At the PBEsol level, O-site F in Zr$_{5}$Pb$_{3}$O [P6$_{3}$/mcm, #193] (1 of 4 replaced) shows a lattice parameter a of 8.493 Å, a c-axis length of 5.798 Å, an average bond length at the dopant site (6 nearest neighbors) of 2.566 Å and a volume change per atom of 0.665 %. According to MACE-MPA-0 (machine-learned potential), Al-site Sn (next to 6 Al, 4 Co and 4 Cu) in RuCoCu$_{2}$Al$_{4}$ [P4mm, #99] (1 of 16 replaced) has a ΔE$_{sub}$ of 1.6 eV. According to MN12-SX, Pt-site Ga (10-fold site) in Pt$_{8}$Al$_{21}$ [I4$_{1}$/a, #88] (1 of 16 replaced) has a DOS near E$_{F}$ (about ±0.4 eV) of 0.172 states/eV per atom. At the PBEsol level, CaBe2Ge2-type YIr$_{2}$Si$_{2}$ shows a lattice parameter a of 4.091 Å and a c-axis length of 9.789 Å. In the lab, it shows a = 4.072, c = 9.72 Å (293 K, diffraction). According to PBEsol, a (001) slab of FeAl$_{5}$ [Pmma, #51] (13.9 Å thick layer) has a DOS near E$_{F}$ (about ±0.2 eV) of 0.578 states/eV per atom. According to r2SCAN, a (001) slab of TiTaB$_{3}$ [Cmcm, #63] (9.2 Å thick layer) has a DOS near E$_{F}$ (about ±0.2 eV) of 0.319 states/eV per atom. At the optB88-vdW level, a neutral Ag vacancy (next to 3 S and 1 Se) in Ag2TeS2Se [Cc] (48-atom cell, from the pure elements) (remark: doubtful: it includes the strain energy of another functional's geometry) shows an E$_{f}$ of 0.9 eV. According to PBEsol, Ni substituting for Pd in Ba8Pd3Cu [R-3m] (1 in 6) has a DOS near E$_{F}$ (about ±0.4 eV) of 0.750 states/eV per atom.